Compound	Symmetry	System	Functional	Result	expt.
B4BiAsSb2	Amm2	-	DFT (r2SCAN)	onset of the high-absorption region (α ≥ 10/μm) 2.654 eV; optical reflectivity at a wavelength of 589 nm 34.59 %; RI at 589 nm 3.854; 589 nm extinction coefficient 0.084; RI at 193 nm 1.821; 193 nm extinction coefficient 3.253	-
InAl3Se4	P63mc	on the lattice of InAl3Te4	HSE06+D3(BJ)	onset of the high-absorption region (α ≥ 10/μm) 2.907 eV; optical reflectivity at a wavelength of 589 nm 20.36 %; RI at 589 nm 2.640; 589 nm extinction coefficient 0.105; RI at 193 nm 1.722; 193 nm extinction coefficient 1.828	-
HCl3	P21/m	-	DFT (LDA)	onset of the high-absorption region (α ≥ 10/μm) 2.702 eV; optical reflectivity at a wavelength of 589 nm 16.34 %; RI at 589 nm 2.351; 589 nm extinction coefficient 0.106; RI at 193 nm 2.429; 193 nm extinction coefficient 0.406	-
ZrTeF2	Pmmn	-	DFT-PBEsol	onset of the high-absorption region (α ≥ 10/μm) 1.714 eV; optical reflectivity at a wavelength of 589 nm 42.13 %; RI at 589 nm 4.236; 589 nm extinction coefficient 1.365; RI at 193 nm 1.008; 193 nm extinction coefficient 0.971	-
SnBa2O2Se2	P21/m	-	DFT-PBEsol	onset of the high-absorption region (α ≥ 10/μm) 2.360 eV; optical reflectivity at a wavelength of 589 nm 25.62 %; RI at 589 nm 3.039; 589 nm extinction coefficient 0.176; RI at 193 nm 1.905; 193 nm extinction coefficient 1.536	-
HgZnMg4As4	P3m1	-	TPSS	onset of the high-absorption region (α ≥ 10/μm) 1.426 eV; optical reflectivity at a wavelength of 589 nm 44.41 %; RI at 589 nm 4.427; 589 nm extinction coefficient 1.550; RI at 193 nm 0.909; 193 nm extinction coefficient 2.360	-
gallium(III) selenide (Ga2Se3)	Pnma	-	rev-vdW-DF2	onset of the high-absorption region (α ≥ 10/μm) 2.159 eV; optical reflectivity at a wavelength of 589 nm 31.79 %; RI at 589 nm 3.529; 589 nm extinction coefficient 0.428; RI at 193 nm 1.942; 193 nm extinction coefficient 2.155	Ga2Se3 (F-43m): refractive index = 2.7 (Wemple-DiDomenico fit to the index from reflectance below the gap)
NaZrPO5	C2/c	+3.6% biaxial strain in the (001) plane	DFT-PBEsol	onset of the high-absorption region (α ≥ 10/μm) 4.624 eV; optical reflectivity at a wavelength of 589 nm 9.877 %; RI at 589 nm 1.917; 589 nm extinction coefficient 0.000; RI at 193 nm 1.706	-
Hg2Mg2S3Te	Cm	-	DFT-PBEsol	onset of the high-absorption region (α ≥ 10/μm) 1.939 eV; optical reflectivity at a wavelength of 589 nm 24.60 %; RI at 589 nm 2.850; 589 nm extinction coefficient 0.545; RI at 193 nm 2.165; 193 nm extinction coefficient 1.752	-
Li2SrGeSe4	I-42m	-	DFT (r2SCAN)	onset of the high-absorption region (α ≥ 10/μm) 3.221 eV; optical reflectivity at a wavelength of 589 nm 19.73 %; RI at 589 nm 2.598; 589 nm extinction coefficient 0.004; RI at 193 nm 2.039; 193 nm extinction coefficient 1.838	-
GaAuSe2	P42/m	-	TASK	onset of the high-absorption region (α ≥ 10/μm) 3.976 eV; optical reflectivity at a wavelength of 589 nm 13.49 %; RI at 589 nm 2.161; 589 nm extinction coefficient 0.000; RI at 193 nm 2.640; 193 nm extinction coefficient 1.415	-
Zn2Pb2SeTe3	P-4m2	in the unit cell of Cd2Zn2SeTe3	AK13	onset of the high-absorption region (α ≥ 10/μm) 1.989 eV; optical reflectivity at a wavelength of 589 nm 29.61 %; RI at 589 nm 3.313; 589 nm extinction coefficient 0.472; RI at 193 nm 1.606; 193 nm extinction coefficient 1.847	-